Hf4TiMo [Amm2], at 8 GPa by r²SCAN → longest Mo bond length in the first coordination shell 2.886 Å, ΔV/V0 -5.843 %
TaCo₂ [#139] by PET-OMat-S (machine-learned potential) (remark: doubtful: the cell is unstable against strain in DFT) → Hill shear modulus 63.19 GPa, modulus of elasticity (Hill average) 171.9 GPa, Poisson's ratio (Voigt–Reuss–Hill average) 0.360, aggregate compressional wave velocity VP 4.800 km s⁻¹, aggregate shear-wave velocity VS 2.245 km s⁻¹, ΘD (elastic) 318.4 K
MgCd₃Se₃Te [#38] by r²SCAN → aggregate shear-wave velocity VS 1.738 km s⁻¹, ΘD (elastic) 187.9 K
CdRuNi2C [P4/mmm], +3% uniaxial strain along [100] by HSE → electronic density of states near the Fermi level (within about 0.2 eV) 0.115 states/eV per atom, energy difference ΔE with respect to the unstrained lattice 7.871 meV atom⁻¹, uniaxial tensile stress (negative in compression) 6.900 GPa
La₅Nb₂O₁₂ [#12], ε = +2.25% along [100], all other strain components zero by optPBE-vdW → theoretical band gap Eg 0.0 eV
ordered Zr₀.₇₅Ti₀.₂₅O₂ [#215], external pressure of 5 GPa by r²SCAN+rVV10 (remark: doubtful) → conduction-band effective mass 1.99 m_e
In₄SeS₂ [#166] by r²SCAN+rVV10 (remark: doubtful) → electronic density of states near the Fermi level (within about 0.2 eV) 0.369 states/eV per atom
LaScO₃ [#13], lattice parameters set to LaLuO₃ values by HSE → theoretical band gap Eg 4.9 eV; vs expt.: unstrained LaScO3 (Pnma): band gap = 6.0 eV (onset of optical conductivity)
Ni₂Cu₄SnBi₇ [#6] by r²SCAN → mean distance between the Bi site and its first-shell neighbors 2.922 Å
K₂CdSnI₆ [#146], -2% (0001) biaxial strain by HSE → V/N 43 Å3/atom
Rn [#225], starting from the R3̄m structure by LDA → V/N 55 Å3/atom
SrSn₂Se₃ [#71], uniaxially strained by +1.2% along [010] by r²SCAN → energy difference ΔE with respect to the unstrained lattice 1.422 meV atom⁻¹, uniaxial tensile stress (negative in compression) 1.344 GPa
Mg₃CrN₄ [#12] by MACE-MPA-0 (machine-learned potential) → V/N 12 Å3/atom
CaPd₅AlGa [#63] by LDA → theoretical band gap Eg 0.0 eV
LiS [P63/mmc] by LDA → hole effective mass (harmonic mean over directions) 0.855 m_e
Mg₂HgCdSe₄ [#157] by MS0 → conduction-band effective mass 0.12 m_e
V₂AlB₂ [#65] by GGA-PBEsol → formation energy from the elements -0.6 eV per atom
CdRuGa [#63], lattice parameters set to MgRuGa values by mBEEF → theoretical band gap Eg 0.0 eV
Nb₂Co₃Al [#123] by PET-OMat-S (machine-learned potential) → C44 81.89 GPa, Poisson's ratio (Voigt–Reuss–Hill average) 0.334, aggregate compressional wave velocity VP 5.901 km s⁻¹, aggregate shear-wave velocity VS 2.949 km s⁻¹, ΘD (elastic) 415.2 K
RbCo2Se2 [I4/mmm] by PBEsol+SOC → net magnetization 0.4 μB per atom
Na3Cu3P2Se2S6 [P1] by r²SCAN → formation energy from the elements -0.7 eV per atom
C₈H₁₀N₂O₆ [#1] by GW (G₀W₀@HSE06) → theoretical minimum vertical band gap 6.679 eV
C₄₀H₄₂ [#2] by DD-RSH-CAM → theoretical band gap Eg 3.1 eV; vs expt.: C40H42 (P-1): optical gap = 2.47 eV (film, optical absorption onset)
TePCl [P3m1] by PBEsol+D3 → conduction-band effective mass 0.18 m_e
ScRhGeAl₄ [#123] by HSE → C33 202.7 GPa, C44 44.61 GPa, Poisson's ratio (Voigt–Reuss–Hill average) 0.289, aggregate compressional wave velocity VP 6.179 km s⁻¹, aggregate shear-wave velocity VS 3.364 km s⁻¹, ΘD (elastic) 436.4 K
CsIO₃ [#160] by GGA-PBEsol (remark: without LO-TO splitting) → highest Γ-point phonon frequency 706 1/cm
L12 PtNi3 [Pm-3m], no spin by r²SCAN → V/N 12 Å3/atom
B₂PAs [#160], -1.2% (101̄0) biaxial strain by GLLB-SC → conduction-band effective mass 0.30 m_e
RbMgAgTe2 [I-4m2] by PET-MAD-S 1.6 (machine-learned potential) → lowest zone-center optical phonon frequency (negative if imaginary) 49.97 1/cm
MnFe₃B₄ [#12] by PBEsol+DMFT → max. long-lived d moment (PM state) 1.607 μ_B, maximum instantaneous local moment of a d shell 2.388 μ_B
ZrSnPtS₆ [#156], (0001) in-plane biaxial strain of +1%, no out-of-plane cell relaxation by ωB97X → theoretical band gap Eg 5.9 eV
IrCo₅ [#189], sheared by +3.6% between the [11̄00] and [0001] axes by LDA (VWN) → electronic density of states near the Fermi level (within about 0.2 eV) 1.391 states/eV per atom, spin polarization around the Fermi energy 4.51 %, largest atomic spin magnetic moment 1.610 μ_B